ScMnInBi$_{3}$ [P6$_{3}$mc] by r2SCAN+rVV10 => V/N 27.2 Å³/atom
Cu2TaO3 [P2/c] by r2SCAN => V/N 13.1 Å³/atom
Ni$_{2}$HfO$_{5}$ [P$\bar{1}$] by r2SCAN+U => V/N 11.6 Å³/atom
Nb7B2 [Pmc21] by r2SCAN => V/N 15.1 Å³/atom
FeSnSe$_{3}$ [P$\bar{1}$] by HSE06+D3 => V/N 22.3 Å³/atom
NiSO$_{3}$·5H$_{2}$O [P1] by r2SCAN+rVV10 => V/N 7.9 Å³/atom
α-LiAlO2 [R-3m] by r2SCAN => V/N 8.0 Å³/atom; vs lab value: LiAlO2 (P41212): volume 10.52 Å³/atom (diffraction)
CuBSeS [I212121] by r2SCAN => V/N 15.4 Å³/atom
AuVSe$_{3}$ [C2/m] by r2SCAN+rVV10 => V/N 22.7 Å³/atom
La$_{2}$ZrO$_{5}$ [R3m] by r2SCAN => V/N 15.0 Å³/atom
SrCuO [P4/nmm] by r2SCAN => V/N 16.4 Å³/atom
Ti$_{6}$Ge [C2/c] by r2SCAN => V/N 16.9 Å³/atom
lithium iron(III) pyrophosphate [C2] by r2SCAN+U => V/N 10.6 Å³/atom; vs lab value: LiFeP2O7 (P21): volume 11.51 Å³/atom (diffraction)
InSnSb [P3m1] by r2SCAN+rVV10 => V/N 28.8 Å³/atom
Y$_{2}$Ni$_{2}$S$_{5}$ [R32] by r2SCAN+rVV10 => V/N 21.4 Å³/atom
Li2Nb3O3 [Amm2] by r2SCAN => V/N 11.1 Å³/atom